Calculated properties

When a (11-20)-oriented surface of Cd3Zn2SSe4 (space group No. 160) (8.3 Å film) is calculated with HSE06, the calculated minimum direct energy gap is 2.473 eV.
When a (11-20) film of K2CuCoH6 (about 11 Å thick (on the ordered crystal's own axes), with Br for the outermost H) is calculated with HSE06, the calculated minimum direct energy gap is 1.801 eV.
When a slab cut parallel to the (010) plane of Ba3In2Bi4 (about 7 Å thick (on the ordered crystal's own axes), with Ga for the outermost In) is calculated with WC, the calculated minimum direct energy gap is 0.324 eV.
We ran PBEsol on a (100)-oriented surface of SrAl2Te4 (space group No. 97) (16.4 Å film) and found that its calculated minimum direct energy gap is 1.613 eV.
When a freestanding sheet of magnesium tungstate (space group No. 15) (2 layers) is calculated with HSEsol, the calculated minimum direct energy gap is 5.561 eV. As measured, bulk MgWO4 (P2/c) has a band gap of 4.95 eV (77 K, excitation threshold of thermally stimulated luminescence).
We ran HSE06+D3 on a freestanding sheet of Ga2SnI6 (space group No. 146) (1 layer) and found that its calculated minimum direct energy gap is 3.151 eV and its mh* (harmonic average over directions) is 2.094 m_0.
We ran TASK on MgAg2SiTe4 (space group No. 121) and found that its calculated minimum direct energy gap is 1.736 eV.
When a (010)-oriented surface of K2BeO2 (space group No. 14) (11.5 Å film) is calculated with HSE06, the calculated minimum direct energy gap is 3.195 eV.
We ran HSE06 on a (11-20)-oriented surface of Al4NP3 (space group No. 160) (3.7 Å film) and found that its calculated minimum direct energy gap is 3.134 eV.
When a sheet of CdBr2 (space group P63mc) (4 layers) is calculated with HSE06+D3, the calculated minimum direct energy gap is 4.195 eV. Experimentally, bulk CdBr2 (R-3m) has a band gap of 4.47 eV.
When a (010)-oriented surface of scandium niobate (space group No. 15) (15.7 Å film) is calculated with HSE06 (remark: doubtful: the cells may differ in a second way, such as a distortion that only some of them made, so their differences needn't come from the stated change), the calculated minimum direct energy gap is 5.022 eV. Experimentally, ScNbO4 (P2/c) has an optical gap of 4.8 eV (from a fit with excitons, not a Tauc plot, at room temperature, by diffuse reflectance, on a powder).
When a (110)-oriented surface of NaCl-type barium polonide (12.5 Å film) is calculated with HSE06, the calculated minimum direct energy gap is 1.733 eV.
We ran PBEsol on a (100)-oriented surface of In2STe2 (space group No. 44) (6.5 Å film) and found that its calculated minimum direct energy gap is 1.272 eV.
We ran HSE06 on CoAsTe (space group P213) and found that its calculated minimum direct energy gap is 1.199 eV.
We ran HISS on Sb2SSeTe (space group No. 12) and found that its calculated minimum direct energy gap is 0.221 eV.
When Ba2AuP (space group No. 160) is calculated with HSE06, the calculated minimum direct energy gap is 1.457 eV.